Simulation summary

Q: What does r2SCAN give for hexagonal LuPdPb (P-62m)?
A: The bulk modulus is 97 GPa.

Q: What does r2SCAN give for hexagonal KHgAs (P6<sub>3</sub>/mmc)?
A: The volume is 29.9 Å³/atom.
Experimentally, KHgAs (P63/mmc) has a volume of 29.24 Å³/atom (diffraction).

Q: What does r2SCAN give for orthorhombic Cr<sub>2</sub>GeAsO<sub>8</sub> (Imm2)?
A: The density is 5.57 g/cm³ and the cohesive energy is 4.93 eV/atom.

Task: estimate the r2SCAN+U result for Fe2(PO4)Cl (Fddd).
Answer: calculated band gap 2.39 eV

Q: What does r2SCAN give for trigonal Li<sub>2</sub>MgFeH<sub>6</sub> (P-3m1)?
A: The density is 1.77 g/cm³, the energy above competing phases is 58 meV/atom and the cohesive energy is 2.66 eV/atom.

Q: What does r2SCAN give for orthorhombic TaMnSi (Pnma)?
A: The lead of parallel spins over the best other order is 41 meV per magnetic atom.

Q: What does r2SCAN+rVV10 give for trigonal Mn<sub>2</sub>Ga<sub>2</sub>Se<sub>5</sub> (P-3m1)?
A: The density is 5.20 g/cm³, the energy above competing phases is 19 meV/atom and the cohesive energy is 3.73 eV/atom.

Task: estimate the r2SCAN result for trigonal LiBa<sub>4</sub>AsSe<sub>3</sub> (P3m1).
Answer: mass that the first step gives off as Se 27.3 %